Computed values

TiSSe (space group P3m1, No. 156)
functional: PBE+D3(BJ)
stiffness matrix element C13: 14.96 GPa
stiffness matrix element C33: 53.03 GPa
stiffness matrix element C44: 20.14 GPa

Ti3Nb2N5 (space group Immm), +2% biaxial strain in the (001) plane
functional: PBEsol
volume: 10 Å³ per atom

ScSbSeTe2, sheet, +4% biaxial strain in its plane
functional: HSE06
remark: doubtful
IP: 5.9 eV

Ga3PAs2 (space group Imm2, No. 44)
functional: GW (G0W0@PBE)
computed electronic band gap: 1.7 eV

Mn2GeMoO7 (space group Cm, No. 8), -3% biaxial strain in the (001) plane
functional: PBEsol
cell length a: 6.329 angstrom
lattice parameter b: 8.465 angstrom
c-axis lattice parameter: 5.217 angstrom
theoretical density: 4.724 g/cm³
average nearest-neighbor distance: 1.822 angstrom
distance from germanium to the closest atom in its first coordination shell: 1.750 angstrom

CdP2 (space group I4122)
functional: PBEsol
volume: 22 Å³ per atom
experiment: CdP2 (Pna21): volume = 23.07 Å³/atom (diffraction)

Rb4ZrSe4 (space group P-43m, No. 215)
functional: MACE-MPA-0 (machine-learned potential)
B_0: 15 GPa

LiWO2 (space group R-3m, No. 166)
functional: PBE
electronic DOS in a window of about ±0.2 eV centered on the Fermi energy: 0.220 states/eV per atom
average electron speed at the Fermi level: 6.978 10⁵ m/s

PdPb2 (space group I4/mcm, No. 140), +1% biaxial strain in the (001) plane, other dimensions held
functional: optB86b-vdW
electronic DOS in a window of about ±0.2 eV centered on the Fermi energy: 0.497 states/eV per atom
strain energy E_s: 2.420 meV atom⁻¹
average in-plane normal stress (+ tensile, − compressive): 1.613 GPa

Ti2W3 (space group Fmmm, No. 69)
functional: r2SCAN
volume: 16 Å³ per atom

ZrPtSi (space group F-43m, No. 216), -1% biaxial strain in the (001) plane
functional: GW (G0W0@LDA)
computed direct gap E_g,dir: 2.468 eV

ZrNb3Si4 (space group Pm, No. 6)
functional: PET-MAD-S 1.6 (machine-learned potential)
B_0: 176 GPa

Ga2TeSe (space group R3m), -1.5% biaxial strain in the (0001) plane
functional: MACE-MPA-0+D3(BJ) (machine-learned potential)
lowest ω_opt(Γ) (< 0 if imaginary): 51.83 1/cm

TaVO5 (space group Pm, No. 6)
functional: PW91
computed direct gap E_g,dir: 1.315 eV

InAl2GaN3Sb (space group P1, No. 1)
functional: r2SCAN
theoretical density: 5.349 g/cm³
average nearest-neighbor distance: 2.008 angstrom
cell length a: 6.414 angstrom
lattice parameter b: 6.524 angstrom
c-axis lattice parameter: 7.074 angstrom
mean distance between the nitrogen site and the 4 closest atoms: 2.066 angstrom

Ge7S3Se4 (space group R3m, No. 160), R3m order with 43% unlike pairs
functional: MACE-MPA-0 (machine-learned potential)
energy relative to the R3m ordering with 29% unlike pairs: -0.055 meV atom⁻¹